Computed values

| crystal | symmetry | case | method | remark | result | measured |
|---|---|---|---|---|---|---|
| UPO4Cl(001) | Cmcm, no. 63 | 7.0 Å film | DFT (PBEsol) | - | highest spin moment of any atom 1.573 μB | - |
| La-Au-In compound LaAu2In2 | I4/mmm, no. 139 | (100) surface, 6.5 Å film | r2SCAN meta-GGA | - | work function 3.88 eV | - |
| La-Ag-Sn compound LaAg2Sn | P63/mmc, no. 194 | (11-20) surface, 11.9 Å film | HSE12 | - | density of states within about 0.2 eV of the Fermi energy 0.502 states/eV per atom | - |
| magnesium aluminum selenide (MgAl2Se4) | R-3m, no. 166 | isolated sheet, 1 layer | rVV10 | - | E_f -0.93 eV per atom | - |
| Cu-Al compound Cu3Al | Pmmn, no. 59 | point defect Au(Cu) (site 2 of 2), 1 in 24 | DFT (PBEsol) | - | density of states within about 0.4 eV of the Fermi energy 0.306 states/eV per atom | - |
| Au6Ag5Sn | C2/m | - | HSE06 hybrid DFT | - | density of states within about 0.4 eV of the Fermi energy 0.239 states/eV per atom | - |
| copper aluminum germanide (CuAlGe) | F-43m, no. 216 | (110) surface, 4.1 Å film | r2SCAN meta-GGA | doubtful | work function 4.48 eV | - |
| hafnium ruthenium silicide (Hf2RuSi2) | C2/m, no. 12 | neutral point defect v(Ru), 30-atom cell | HSE06 hybrid DFT | - | density of states within about 0.4 eV of the Fermi energy 0.349 states/eV per atom | - |
| Ru-Pt compound Ru6Pt | C2/m, no. 12 | - | vdW-DF3-opt2 | - | density of states within about 0.2 eV of the Fermi energy 1.005 states/eV per atom | - |
| SrLaCuS3 | Cmcm | - | GW (G₀W₀@r²SCAN) | - | onset of the high-absorption region (α ≥ 10/μm) 3.562 eV; reflectance (589 nm) 19.83 %; real refractive index (589 nm) 2.605; imaginary part of the refractive index at 589 nm 0.000; real refractive index (193 nm) 2.634; imaginary part of the refractive index at 193 nm 1.325 | - |
| ordered Ga0.4Al0.6N | I4/mmm, no. 139 | point defect In(Al) (site 1 of 2), 1 in 15 | DFT (PBEsol) | - | calculated widest band gap in the vicinity of the Fermi level 1.758 eV; calculated energy gap between occupied and unoccupied states 1.758 eV | Ga0.4Al0.6N (alloy, wurtzite, P63mc): band gap 4.72 eV (film, 295 K, optical transmission) |
| strontium titanium nickel arsenide (SrTiNiAs2) | I-4m2, no. 119 | - | DFT (PBEsol) | - | lowest zone-centre optic mode frequency (negative when imaginary) 94.33 1/cm | - |